With MACE-MPA-0 (machine-learned potential), we obtain for rhombohedral CdMgSn₂O₆ (cadmium magnesium tin oxide) (R3) ((11-20) in-plane biaxial strain of +2.4%) an atomic volume of 12.9 Å3/atom. Calculations on rock-salt PbSe (Fm-3m) ((001) in-plane biaxial strain of +0.8%) with GFN1-xTB (tight binding) yield an atomic volume of 26.4 Å3/atom. When unstrained PbSe (Fm-3m) is measured, the volume is 28.67 Å³/atom (298 K, diffraction). With PET-OMAD-S (machine-learned potential), we obtain for monoclinic NaSScTe (P2/m) (Pm ordered phase, 67% dissimilar pairs) an atomic volume of 22.1 Å3/atom. With PBEsol, we obtain for tetragonal BrF₄K (I4/mcm) an atomic volume of 17.7 Å3/atom. When it is measured, the volume is 17.61 Å³/atom (diffraction). Calculations on monoclinic AlInN₄ScY (Cm) with PET-MAD-S 1.6 (machine-learned potential) yield an atomic volume of 12.0 Å3/atom. Calculations on 1T-HfSe₂ (P-3m1) ((0001) in-plane biaxial strain of -0.75%) with SevenNet-0+D3(BJ) (machine-learned potential) yield an atomic volume of 23.9 Å3/atom. Calculations on CdSe (Fm-3m) (+1.2% uniaxial strain along [111]) with PET-OMat-S (machine-learned potential) yield an atomic volume of 23.9 Å3/atom. Experiment gives unstrained CdSe (P63mc) a volume of 28.05 Å³/atom (diffraction). Calculations on cubic intermetallic Mn₃Ga (Pm-3n) (ε_[111] = +1%, uniaxial) with revPBE (remark: doubtful) yield an atomic volume of 11.9 Å3/atom. Calculations on tetragonal Cl₃PSnZn₂ (P4/mmm) with PBE yield an atomic volume of 22.6 Å3/atom. Calculations on MgHg2PAs (P3m1) with PBEsol yield an atomic volume of 21.4 Å3/atom. Calculations on fcc Cs with PBE yield an atomic volume of 116.8 Å3/atom. As measured, Cs (Im-3m) has a volume of 111.66 Å³/atom (78 K, diffraction). Calculations on cubic Laves phase CaNi₂ (at a pressure of 1.5 GPa) with PBE yield an atomic volume of 15.3 Å3/atom. With SevenNet-0+D3(BJ) (machine-learned potential), we obtain for orthorhombic O₆Si₂Zr (C222) ((001) in-plane biaxial strain of +3.6%) an atomic volume of 17.8 Å3/atom. Calculations on trigonal GaAlN₂ (gallium aluminum nitride) (P3m1) with PBE yield an atomic volume of 11.3 Å3/atom. Calculations on CdAs2 (I4122) with PBEsol yield an atomic volume of 24.5 Å3/atom. Calculations on InGa7Se7S (P3m1) (+1% uniaxial strain along [11-20]) with PBE+D3(BJ) yield an atomic volume of 25.0 Å3/atom. Calculations on monoclinic Mg₂CdSnO₄ (magnesium cadmium tin oxide) (Pm) (at a pressure of 4 GPa) with rev-vdW-DF2 (remark: doubtful: the cells may differ in a second way, such as a distortion that only some of them made, so their differences needn't come from the stated change) yield an atomic volume of 12.3 Å3/atom. Calculations on geikielite (MgO₃Ti) (ε_[11-20] = -1%, uniaxial) with PET-OMat-S (machine-learned potential) yield an atomic volume of 10.5 Å3/atom. In the lab, unstrained MgO3Ti (R-3) shows a volume of 10.26 Å³/atom (diffraction). Calculations on rhombohedral Hg₄ZnS₅ (mercury zinc sulfide) (R3m) with MACE-MPA-0 (machine-learned potential) yield an atomic volume of 25.7 Å3/atom. Calculations on rhombohedral AsGa₂In₂Sb₃ (R3m) with MACE-MPA-0 (machine-learned potential) yield an atomic volume of 31.3 Å3/atom. With PBE+D3(BJ), we obtain for monoclinic Al₄O₃ (aluminum oxide) (P2₁/m) an atomic volume of 12.2 Å3/atom. With r²SCAN, we obtain for hexagonal BiNa₃ (P6₃/mmc) an atomic volume of 30.7 Å3/atom. Calculations on cubic intermetallic Ga₃Li (Pm-3m) ((111) in-plane biaxial strain of -0.8%) with LDA yield an atomic volume of 15.4 Å3/atom. With PBE+D3(BJ), we obtain for TaMoS4 (P-6m2) an atomic volume of 18.1 Å3/atom. With PET-MAD-S 1.6 (machine-learned potential), we obtain for hexagonal RuNbC₂ (ruthenium niobium carbide) (P-6m2) (at a pressure of 6 GPa) an atomic volume of 11.9 Å3/atom. Calculations on Li2Co3B2 (Pbam) with PBE yield an atomic volume of 9.1 Å3/atom. Calculations on rock-salt GeSe (Fm-3m) with r²SCAN yield an atomic volume of 22.0 Å3/atom. Measurements on GeSe (Pnma) find a volume of 22.57 Å³/atom (diffraction). With LDA, we obtain for Cu2ZnSnO4 (P-3m1) (at 2 GPa) an atomic volume of 12.4 Å3/atom. Calculations on SnSi4 (C2/m) with GFN1-xTB (tight binding) yield an atomic volume of 20.9 Å3/atom. Calculations on monoclinic MgZnO₂ (magnesium zinc oxide) (Cm) with r²SCAN yield an atomic volume of 11.8 Å3/atom. With vdW-DF2, we obtain for rhombohedral C₉Ge₂Sn₃ (R3m) an atomic volume of 13.7 Å3/atom. With LDA, we obtain for monoclinic AlB₂N₃ (C2/m) an atomic volume of 9.7 Å3/atom.